{"formula": "YTaN2O", "sg": "Pmc21", "xc": "r²SCAN", "calculated smallest direct gap [eV]": 2.387, "experimental value": "YTaN2O (alloy, Pnma): band gap = 2.1 eV (diffuse reflectance)"}
{"formula": "B2 cesium iodide", "case": "under 2 GPa pressure", "xc": "DFT-LDA", "calculated smallest direct gap [eV]": 3.584, "experimental value": "CsI (Pm-3m) at ambient pressure: band gap = 6.1 eV (300 K, Tl-activated scintillator)"}
{"formula": "ordered MgS0.2Se0.8", "sg": "Immm", "case": "under 6 GPa pressure", "xc": "HSE", "calculated smallest direct gap [eV]": 2.871}
{"formula": "TiSnS2Te2", "sg": "C2", "case": "on the lattice of WSnS2Te2", "xc": "TM", "calculated smallest direct gap [eV]": 0.396}
{"formula": "Bi2WO6 (BWO)", "sg": "Aea2", "xc": "CAM-B3LYP", "calculated smallest direct gap [eV]": 6.236}
{"formula": "AgGaSe2", "sg": "P42/m", "case": "on the lattice of AuGaSe2", "xc": "HSE", "calculated smallest direct gap [eV]": 3.586, "experimental value": "unstrained AgGaSe2 (I-42d): band gap = 1.83 eV"}
{"formula": "Al2Ga3InAs6", "sg": "P3m1", "xc": "M05-2X", "calculated smallest direct gap [eV]": 3.511}
{"formula": "In2ZnGeN4", "sg": "I-4", "xc": "HSE", "calculated smallest direct gap [eV]": 1.504}
{"formula": "CaTl2SiSe4", "sg": "I-42m", "xc": "HSE", "calculated smallest direct gap [eV]": 1.529}
{"formula": "CN", "sg": "Pnnm", "xc": "RS-DDH", "calculated smallest direct gap [eV]": 6.302}
{"formula": "Zn3BeSSe3", "sg": "P3m1", "xc": "HSE", "calculated smallest direct gap [eV]": 2.951}
{"formula": "ZnSbP", "sg": "I212121", "case": "lattice parameters set to ZnAsP values", "xc": "HSE", "calculated smallest direct gap [eV]": 1.257}
{"formula": "Ga4PAs2Sb", "sg": "Pmm2", "xc": "DFT-LDA", "calculated smallest direct gap [eV]": 0.250}
{"formula": "Mg2HgSTe2", "sg": "Imm2", "xc": "evGW0@r2SCAN", "calculated smallest direct gap [eV]": 2.196}
{"formula": "Zn5S2SeTe2", "sg": "Cm", "case": "-2% biaxial strain in the (001) plane", "xc": "DD-r2SCANH+SOC", "calculated smallest direct gap [eV]": 2.235}
{"formula": "Hf2Pt2TlSb", "sg": "I-42d", "xc": "HSE", "calculated smallest direct gap [eV]": 1.088}
{"formula": "CdNaAs", "sg": "F-43m", "xc": "HSE", "calculated smallest direct gap [eV]": 0.246}
{"formula": "CaSiP2O8", "sg": "C2/m", "xc": "TPSSh", "calculated smallest direct gap [eV]": 7.225}
{"formula": "BaTiO3 (BTO)", "sg": "R-3", "xc": "HSE03", "calculated smallest direct gap [eV]": 4.975, "experimental value": "BaTiO3 (tetragonal, P4mm): smallest direct gap = 3.13 eV (single crystal, 298 K, from k^2 extrapolation, optical absorption edge)"}
{"formula": "Al2BaTe4", "sg": "Cccm", "xc": "HSE", "calculated smallest direct gap [eV]": 2.455}
{"formula": "CdBeSe2", "sg": "I-42d", "xc": "DD-RSH-CAM", "calculated smallest direct gap [eV]": 3.211}
{"formula": "fluorite-type stannic oxide", "sg": "Fm-3m", "xc": "HSE", "calculated smallest direct gap [eV]": 3.329, "total-energy difference E − E_Cc [meV atom⁻¹]": -74.30, "experimental value": "SnO2 (P42/mnm): band gap = 3.47 eV (298 K)"}
{"formula": "Zn4MgSe2Te3", "sg": "I-4m2", "case": "lattice parameters set to MgCd4Se2Te3 values", "xc": "HSE", "calculated smallest direct gap [eV]": 1.488}
{"formula": "RbK2TeH", "sg": "P4/mmm", "xc": "GGA-PBEsol", "calculated smallest direct gap [eV]": 2.871}
{"formula": "MgS (magnesium sulphide)", "sg": "P42/mnm", "case": "lattice parameters set to MgSe values", "xc": "TASK", "calculated smallest direct gap [eV]": 5.462}
{"formula": "Pd4Y3LaO10", "sg": "Pm", "xc": "HSE", "calculated smallest direct gap [eV]": 3.017}
{"formula": "MgC2 (magnesium acetylide)", "sg": "P42/mnm", "case": "+1% (001) biaxial strain", "xc": "DFT-LDA", "calculated smallest direct gap [eV]": 2.684}
{"formula": "Pb3MgO4", "sg": "P-43m", "xc": "AM05", "calculated smallest direct gap [eV]": 1.292}
{"formula": "ScAlN2", "sg": "P-4m2", "case": "at 3 GPa", "xc": "SCAN", "calculated smallest direct gap [eV]": 3.358}
{"formula": "InLiCs2Cl6", "sg": "P-3m1", "case": "[1-100] axis strained uniaxially by -0.75%", "xc": "HSE", "calculated smallest direct gap [eV]": 5.099, "strain energy [meV atom⁻¹]": 0.109, "uniaxial stress σ (positive in tension) [GPa]": -0.159}
{"formula": "TiSiC2", "sg": "P63mc", "case": "on the lattice of HfSiC2", "xc": "HSE", "calculated smallest direct gap [eV]": 1.806}
{"formula": "Mg3Pb4S7", "sg": "R-3m", "case": "+0.75% uniaxial strain along [0001]", "xc": "r²SCAN", "calculated smallest direct gap [eV]": 1.305}